* 2H-CuScO2 (#194): HSE06 calculated band gap 3.7 eV; vs measured: CuScO2 (3-layer polytype, R-3m): optical gap 3.88 eV (powder, UV-vis absorption spectra)
* Zr12Al3N4 (Pmm2): r2SCAN bulk modulus 131 GPa
* tetragonal Be1 Mg1 N4 Si2 (#82): r2SCAN net magnetic moment 0.0 μB/atom
* hexagonal Cu1 Si1 Sr1 (#194), slab: large: r2SCAN adsorption energy of NH by r2SCAN -0.63 eV
* tetragonal Ca2 F6 Pb1 (#139): r2SCAN+rVV10 bulk modulus 87 GPa
* orthorhombic As6 Ba1 La7 S1 Te1 (#47): r2SCAN+rVV10 net magnetic moment 0.0 μB/atom
* monoclinic Br1 Li1 O2 Te1 (#11): G0W0 with spin-orbit coupling calculated band gap 4.1 eV
* monoclinic Ge1 S4 Y4 (#12): HSE06 calculated band gap 0.0 eV
* rhombohedral Mg1 N2 Zr1 (#166): HSE06 calculated least direct gap 3.17 eV, calculated band gap with spin-orbit coupling 2.02 eV
* hexagonal B2 Cs1 In1 N2 (#187): r2SCAN+rVV10 bulk modulus 40 GPa
* tetragonal Cs2 Nb3 O10 Sr2 (#139): r2SCAN+rVV10 bulk modulus 95 GPa
* Sr2MgF6 (I4/mmm): r2SCAN+rVV10 net magnetic moment 0.0 μB/atom
* ZnIn6Al2GeN10 (P1): r2SCAN bulk modulus 157 GPa
* MnAu6Al2 (P-62m): r2SCAN shear modulus 32 GPa, Young's modulus 91 GPa
* rhombohedral Cd1 F1 H1 O2 Zn1 (#166): HSE06+D3 formation energy -1.4 eV/atom
* tetragonal O4 Ta1 V1 (#109): r2SCAN bulk modulus 232 GPa